- Ba₂SnTiO₆ (space group P4/mmm, no. 123): PBEsol0 theoretical band-gap energy 4.0 eV
- BaBiO₂Cl (space group Cmcm, no. 63): DFT-PBE theoretical direct gap Eg,dir 3.314 eV; vs lab value: band gap = 3.71 eV (powder, UV-vis diffuse reflectance)
- GaScO3 (space group R-3): DFT-PBE atomic volume 11 Å³ per atom
- LaAlO₃ (space group I4/mcm, no. 140): PBE+D3 atomic volume 11 Å³ per atom; vs lab value: LaAlO3 (Pm-3m): volume = 11.08 Å³/atom (diffraction)
- tetragonal AgI (space group P4/nmm, no. 129): PBE+D3(BJ) atomic volume 30 Å³ per atom; vs lab value: AgI (P6mm): volume = 34.45 Å³/atom (diffraction)
- GeSc₂Se₂Te₂ (space group R3̄m, no. 166), under an applied pressure of 4 GPa: r²SCAN+rVV10 atomic volume 26 Å³ per atom
- TiP2S6 (space group Fdd2): DFT-PBEsol atomic volume 26 Å³ per atom; vs lab value: volume = 24.13 Å³/atom (diffraction)
- Mo3ReS5Se3 (space group P3m1): PBE+D3(BJ) DOS within ~0.4 eV of EF 0.247 states/eV per atom, spin polarization ratio near the Fermi energy 16.38 %, maximum atom-resolved spin moment 0.363 μB
- SiGe (space group P63/mmc): DFT-PBE compression modulus 74 GPa
- ScYTa₂O₈ (space group C2, no. 5): PBE0+D3(BJ) theoretical band-gap energy 6.2 eV
- BiS2 (space group P-3m1): DFT (LDA) (remark: doubtful: it includes the strain energy of another functional's geometry) ΔE relative to C2/m 219.0 meV per atom
- SnBiSbS₄ (space group I4̄m2, no. 119): DFT (LDA) theoretical band-gap energy 0.0 eV
- In₂Ga₂SSe₃ (space group P3m1, no. 156): PBE+D4 (remark: doubtful: it includes the strain energy of another functional's geometry) formation energy -0.5 eV/atom
- GeZrN2 (space group P4/mmm): PET-OMat-S (machine-learned potential) lowest optical phonon frequency at Γ (imaginary shown as negative) -176.8 cm^-1
- C15 Au₂Na, uniaxial [110] strain of +0.75%: PET-OMAD-S (machine-learned potential) atomic volume 20 Å³ per atom; vs lab value: unstrained Au2Na (Fd-3m): volume = 20.16 Å³/atom (diffraction)
- Ba₂TiPbO₆ (space group Fm3̄m, no. 225), (001)-plane biaxial strain: -2.4%: DFT-PBEsol atomic volume 14 Å³ per atom
- NaCl-type SnSe: TPSS G_VRH 28.86 GPa, Young's modulus (Voigt–Reuss–Hill average) 73.06 GPa, elastic stiffness coefficient c11 134.4 GPa, elastic stiffness coefficient c12 10.76 GPa, elastic stiffness coefficient c44 16.36 GPa, Poisson's ratio from the Hill-averaged bulk and shear moduli 0.266; vs lab value: SnSe (Pnma): shear modulus = 9.7 GPa (ultrasonic pulse echo); SnSe (α, Pnma): Young's modulus = 39 GPa, Poisson's ratio = 0.22
- Al₃AsSb₂ (space group P3m1, no. 156): DFT-PBE formation energy -0.2 eV/atom
- tetragonal GeO₂, +2.25% shear deformation between [110] and [001]: DFT-PBEsol (remark: without LO-TO splitting) maximum zone-center phonon frequency (no LO-TO splitting) 818 cm^-1; vs lab value: unstrained GeO2 (rutile-type, P42/mnm): highest zone-centre phonon = 873 cm⁻¹ (300 K, micro-Raman spectroscopy)
- ZrWGe (space group P3m1): SCAN atomic volume 18 Å³ per atom
- PdNiSi (space group F4̄3m, no. 216): vdW-DF-cx atomic volume 14 Å³ per atom
- Ta (space group Im-3m): DFT-r2SCAN atomic volume 18 Å³ per atom; vs lab value: volume = 18.06 Å³/atom (diffraction)
- BaSrHf2O6 (space group Fm-3m): revPBE theoretical band-gap energy 3.8 eV
- SnPb₃Se₄ (space group Pm3̄m, no. 221): DFT-r2SCAN atomic volume 29 Å³ per atom